Crystal	Space group	Case	Functional	Calculated Eg [eV]	experimental value
orthorhombic Al₃CuNiRu₃	Amm2, No. 38	-	RPBE	0.00	-
hexagonal Co₆MoW	P6̄m2, No. 187	[112̄0] axis strained by +2%, remaining dimensions unchanged	vdW-DF2	0.00	-
orthorhombic TiLaSi₂	Pmn2₁, No. 31	biaxially strained by +1% in the (001) plane, cell otherwise fixed	DFT (PBEsol)	0.00	-
tetragonal hafnium oxide	P4₂/nmc, No. 137	+1% strain applied along the [001] axis	HSE06@PBE	6.43	unstrained HfO2 (monoclinic, P21/c): band gap 5.8 eV
VO2	Fm-3m	at 6 GPa	r2SCAN meta-GGA	0.00	VO2 (monoclinic M1, P21/c) at ambient pressure: optical gap 0.6 eV (insulating phase)
tetragonal GeSiO₄	P4̄2₁m, No. 113	-	HSE06@PBE	4.55	-
Ga6AlP3As4	R3m	+1% biaxial strain in the (0001) plane	RPBE	1.07	-
tetragonal Ga₂InAlAs₄	P4̄m2, No. 115	-1.5% strain applied along the [110] axis	HSE06@PBE	1.06	-
SrBiTe2F	-	sheet	WC	0.85	-
hexagonal MoWTe₄	P6̄m2, No. 187	-	GW (G0W0 from PBE)	1.05	-
trigonal lanthanum scandate	P3m1, No. 156	-	WC	3.53	LaScO3 (Pnma): band gap 6.0 eV (onset of optical conductivity)
La2CoTiO6	Fm-3m	-	rVV10+U	0.00	-
cubic perovskite lanthanum aluminate	-	-1.5% (110) biaxial strain	DFT (PBEsol)	3.29	unstrained LaAlO3 (R-3c): band gap 5.6 eV (single crystal, optical measurement)
orthorhombic AlIn₂As₃	C222, No. 21	-	r2SCAN meta-GGA	0.89	-
RbAg3O2	P-3m1	on the lattice of CsAg3O2	HSE06@PBE	2.40	-
cubic PbCdLi₂	Fm3̄m, No. 225	-	revPBE	0.00	-